First-principles data

BiAsSe2Te, sheet, +2% in-plane biaxial strain by HSE03 (remark: doubtful) → electron affinity 5.23 eV
Ru6HfSrSi4 in P6/mmm by DFT (PBE) → DOS within ~0.4 eV of EF 0.833 states/eV per atom
LiI in Fm-3m, at 3 GPa by DFT (r2SCAN) → calculated direct gap Eg,dir 5.653 eV; vs lab value: LiI (NaCl structure, Fm-3m) at ambient pressure: band gap 6.1 eV
beta-GaS in P63/mmc, -1% biaxial strain in the (0001) plane by HSE06@PBE → calculated band gap Eg 2.33 eV; vs lab value: unstrained GaS (P63/mmc): band gap 2.5 eV
CsCl-type PdLi in Pm-3m by MACE-MPA-0 (machine-learned potential) → mean atomic volume 13.5 Å3/atom; vs lab value: volume 13.31 Å³/atom (diffraction)
kochkarite (Bi4PbTe7) in P-3m1, (0001) biaxial strain, ε = -1.5% by PET-OMAD-S+D3(BJ) (machine-learned potential) → mean atomic volume 31.2 Å3/atom
LaScS3 in Pnma, -1.5% biaxial strain in the (010) plane by DFT (PBE) → effective mass of electrons 0.53 m_0
LiScS2 in R-3m, -3% biaxial strain in the (0001) plane by DFT (PBEsol) → mean atomic volume 16.5 Å3/atom
TiZrPbSrO6 in Pmm2, +3% uniaxial deformation along [001] by SCAN → calculated direct gap Eg,dir 3.278 eV
In3GaO6 in Cm, (001) biaxial strain, ε = +2.4% by DFT (LDA) → effective mass of electrons 0.16 m_0
Zn4Te3Se in P-43m by PET-OMAD-S (machine-learned potential) (remark: without LO-TO splitting) → highest Γ-point phonon frequency 190 cm⁻¹
t-HfO2, (001) biaxial strain, ε = -1% by DFT (PBEsol) → mean atomic volume 10.6 Å3/atom; vs lab value: unstrained HfO2 (P21/c): volume 11.53 Å³/atom (diffraction)
Ti2Ta3C5 in I4/mmm by DFT (LDA) → DOS within ~0.2 eV of EF 0.316 states/eV per atom
ZrSi2O6 in C2/c by rigid-ion Morse (force field) (remark: without LO-TO splitting) → highest Γ-point phonon frequency 1032 cm⁻¹
hexagonal Sb2Te, (0001) biaxial strain, ε = +1% by revPBE (remark: doubtful) → DOS within ~0.2 eV of EF 0.080 states/eV per atom
AgRu in Cmmm, external pressure of 9 GPa by DFT (PBEsol) → magnetic moment 0.18 μB/atom